DFT results

| Formula | Symmetry | Theory | Result | experiment |
|---|---|---|---|---|
| rock-salt ErSb | Fm-3m | r2SCAN+rVV10 | bulk modulus B 69 GPa | - |
| LiZr3NiPt2AlSn2 | Imm2, no. 44 | GGA-PBEsol | net magnetic moment μ 0.00 Bohr magnetons per atom | - |
| TiSnO3 | P6322, no. 182 | HSE06 | calculated direct band gap 2.28 eV | - |
| scheelite-type AgTcO4 | I41/a, no. 88 | r²SCAN | mean atomic volume 13.5 Å³ per atom | volume = 13.84 Å³/atom (100 K, diffraction) |